Computed values

EAM (force field) gives CoNiCu (space group I4mm, No. 107) (remark: without LO-TO splitting) a top optical phonon of 270 cm⁻¹.
GGA-PBEsol gives TaWC2 (space group P-3m1, No. 164) (remark: without LO-TO splitting) a top optical phonon of 679 cm⁻¹.
MACE-MPA-0 (machine-learned potential) predicts that Nb3CP2 (space group P-3m1, No. 164) (remark: without LO-TO splitting) has a top optical phonon of 530 cm⁻¹.
Experiment gives unstrained BN (zinc blende (cubic), F-43m) a highest zone-centre phonon of 1056 cm⁻¹ (Raman scattering). PBE+D4 gives BN (space group F-43m) (-1.5% uniaxial strain along [111]) (remark: without LO-TO splitting) a top optical phonon of 1091 cm⁻¹.